[GGA-PBE] trigonal InAlNSb in P3m1: theoretical E_gap = 0.00 eV
[SCAN] rock-salt rubidium iodide: theoretical E_gap = 4.40 eV; vs experimental value: band gap = 6.3 eV (NaCl structure)
[r²SCAN] hexagonal LiGaSb in P6_3/mmc: theoretical E_gap = 0.00 eV
[RPBE] antifluorite diberyllium carbide, at p = 10 GPa: theoretical E_gap = 1.15 eV
[PBE+D3(BJ)] tetragonal ordered Cd0.5Zn0.5S in P-4m2, +2.4% biaxial strain parallel to (001): theoretical E_gap = 1.62 eV
[GGA-PBE] IrAgCu2 in P3m1: theoretical E_gap = 0.00 eV
[r²SCAN] rock-salt SrSe in Fm-3m: theoretical E_gap = 2.65 eV; vs experimental value: optical gap = 3.73 eV (NaCl type, 300 K, absorption edge)
[PBE0] cubic carbon in Fd-3m, uniaxial strain ε = +1.6% along [001]: theoretical E_gap = 5.80 eV; vs experimental value: unstrained C (diamond, Fd-3m): band gap = 5.45 eV
[AM05] cubic ScIn3 in Pm-3m, in the LaIn3 lattice: theoretical E_gap = 0.00 eV
[PBE0] tetragonal boron thiophosphate in I-4: theoretical E_gap = 4.04 eV; vs experimental value: BPS4 (alloy, Ibam): band gap = 3.3 eV (UV-vis-NIR spectroscopy)
[HSE06@PBE] zinc-blende gallium mononitride in F-43m: theoretical E_gap = 3.02 eV; vs experimental value: band gap = 3.3 eV (zincblende, 0 K)
[GLLB-SC] trigonal YGaN2 in P3m1, -1% biaxial strain parallel to (0001): theoretical E_gap = 2.25 eV